{"compound": "iridium trioxide", "space_group": "Pnma", "method": "r²SCAN+rVV10", "E_form [eV/atom]": -0.6}
{"compound": "Fe3Cu2F10", "space_group": "C2/m", "method": "r²SCAN+U", "E_form [eV/atom]": -2.2}
{"compound": "AgSrP", "space_group": "P63/mmc", "method": "r2SCAN", "E_form [eV/atom]": -0.9}
{"compound": "CuAcO2", "space_group": "R-3m", "method": "r²SCAN+rVV10", "E_form [eV/atom]": -2.5}
{"compound": "MnLi5N4", "space_group": "Pmmn", "method": "PBE", "E_form [eV/atom]": -0.5}
{"compound": "CrWCl4F2", "space_group": "P4/m", "method": "r²SCAN+U", "E_form [eV/atom]": -1.6}
{"compound": "CuSi4P3", "space_group": "Pc", "method": "r2SCAN", "E_form [eV/atom]": -0.2}
{"compound": "Zr2Mg7S11", "space_group": "Immm", "method": "PBEsol", "E_form [eV/atom]": -1.5}
{"compound": "TaCo3", "space_group": "R-3m", "method": "PBE", "E_form [eV/atom]": -0.2}
{"compound": "strontium arsenide", "space_group": "P-3m1", "method": "PBE", "E_form [eV/atom]": -1.1, "expt.": "Sr3As2 (phase not stated): formation enthalpy -147.3 kcal/mol (298 K)"}
{"compound": "CmBO3", "space_group": "R-3c", "method": "r²SCAN+rVV10", "E_form [eV/atom]": -3.2}
{"compound": "Co2MnSc", "space_group": "Fm-3m", "method": "PBE", "E_form [eV/atom]": -0.2}
{"compound": "Y2GeI2", "space_group": "R-3m", "method": "PBE", "E_form [eV/atom]": -1.3}
{"compound": "Zr2U2C3N", "space_group": "R-3m", "method": "r2SCAN", "E_form [eV/atom]": -0.9}
{"compound": "Pt3LuB2", "space_group": "P6/mmm", "method": "PBE", "E_form [eV/atom]": -0.5}
{"compound": "Ac2HAsO2", "space_group": "Cm", "method": "LDA", "E_form [eV/atom]": -2.4}
{"compound": "Mn3Ba2Sb2Te2", "space_group": "P-4m2", "method": "r2SCAN", "E_form [eV/atom]": -1.0}
{"compound": "Os2SrO6", "space_group": "P-31m", "method": "r2SCAN", "E_form [eV/atom]": -1.7}
{"compound": "CsSiBS4", "space_group": "I-4", "method": "r2SCAN", "E_form [eV/atom]": -1.0}
{"compound": "Cs3NiO6", "space_group": "P-1", "method": "r²SCAN+U", "E_form [eV/atom]": -1.1}
{"compound": "AlCo2Th2", "space_group": "C2/c", "method": "r2SCAN", "E_form [eV/atom]": -0.3}
{"compound": "Cr4La4O11", "space_group": "Pm", "method": "r²SCAN+U", "E_form [eV/atom]": -3.1}
{"compound": "Sr3Fe2O9H4", "space_group": "P1", "method": "r²SCAN+rVV10", "E_form [eV/atom]": -2.0}
{"compound": "PbCd2Zr4", "space_group": "Cmmm", "method": "r2SCAN", "E_form [eV/atom]": -0.2}
{"compound": "ZnNa2S2", "space_group": "Ibam", "method": "r2SCAN", "E_form [eV/atom]": -1.2}
{"compound": "ordered Cs0.5K0.5CaF3", "space_group": "Cmmm", "method": "r²SCAN0", "E_form [eV/atom]": -3.8}
{"compound": "BiPd4", "space_group": "I4/m", "method": "PBE", "E_form [eV/atom]": -0.2}
{"compound": "In2PdS4", "space_group": "I4/m", "method": "r²SCAN+rVV10", "E_form [eV/atom]": -0.6}
{"compound": "AgYTl4Te4", "space_group": "P21/m", "method": "r²SCAN+rVV10", "E_form [eV/atom]": -0.6}
{"compound": "double perovskite ReNiSr2O6", "method": "r²SCAN+U+rVV10", "E_form [eV/atom]": -2.4}
{"compound": "V2ZrH4", "space_group": "I41/a", "method": "PBE", "E_form [eV/atom]": -0.3}
{"compound": "BaMg(CO3)2", "space_group": "R-3c", "method": "r2SCAN", "E_form [eV/atom]": -2.3, "expt.": "formation enthalpy -2351 kJ/mol (298.15 K, temperature dependence of the solubility product)"}